Calculated properties

Q: What does GGA-PBEsol give for Sc$_4$Se$_3$O$_4$ in Amm2 (remark: without LO-TO splitting)?
A: The top zone-centre optical mode is 541 cm-1.

Task: estimate the OFR2 result for CdO in P6$_3$/mmc.
Answer: atomic volume 15.3 Å³ per atom
In experiments on CdO (Fm-3m), the volume is 12.95 Å³/atom (diffraction).

Task: estimate the HSE06 result for Au$_2$K$_2$Se$_3$S in Amm2.
Answer: theoretical minimum vertical band gap 2.097 eV and harmonic average of the effective mass of holes over crystal directions 1.587 m_e

Q: What does PET-OMat-S (machine-learned potential) give for LiTaOsSi in F-43m?
A: The G$_{VRH}$ is 100.7 GPa, the VRH-averaged elastic modulus E is 258.8 GPa, the second-order elastic constant C$_{11}$ is 283.5 GPa, the second-order elastic constant C$_{12}$ is 160.0 GPa, the second-order elastic constant C$_{44}$ is 139.7 GPa and the Voigt-Reuss-Hill Poisson ratio ν$_{VRH}$ is 0.286.